Q: What does PBEsol give for MnNi6Zn (space group P-6m2) (-1.2% uniaxial strain along [1-100])?
A: The mean atomic volume is 10.8 Å3/atom.

Q: What does PBEsol give for HfTi2Cr2N5 (space group #160)?
A: The mean atomic volume is 9.4 Å3/atom.

Task: estimate the MACE-MPA-0 (machine-learned potential) result for Sc2ZrTiCo4 (space group #123) (+2.4% (100) biaxial strain).
Answer: mean atomic volume 15.2 Å3/atom

Q: What does PET-OMAD-S (machine-learned potential) give for beta-tin (space group #141)?
A: The mean atomic volume is 26.8 Å3/atom.
Experiment gives it a volume of 27.06 Å³/atom (298 K, diffraction).

Task: estimate the r²SCAN+D3(BJ) result for As2O3 (space group R3m).
Answer: mean atomic volume 18.0 Å3/atom
In experiments on As2O3 (P21/c), the volume is 16.34 Å³/atom (298 K, diffraction).

Task: estimate the rev-vdW-DF2 result for CuS2C2O6H6 (space group P-1).
Answer: mean atomic volume 11.3 Å3/atom

Task: estimate the r²SCAN result for VRu2Zn (space group #225).
Answer: mean atomic volume 13.2 Å3/atom

Task: estimate the rev-vdW-DF2 result for La6SiC2I6 (space group #12).
Answer: mean atomic volume 32.9 Å3/atom

Q: What does SG4 give for CdZn4SeTe4 (space group Imm2)?
A: The mean atomic volume is 27.9 Å3/atom.

Q: What does r²SCAN give for In4AlAs5 (space group #8) (+1.5% (100) biaxial strain)?
A: The mean atomic volume is 27.8 Å3/atom.

Task: estimate the LAK result for Lu2AlNbO7 (space group Cm) (+1.6% biaxial strain in the (001) plane).
Answer: mean atomic volume 14.8 Å3/atom

Task: estimate the r²SCAN result for MgZn4STe4 (space group #119) (uniaxial [110] strain of +3%).
Answer: mean atomic volume 27.7 Å3/atom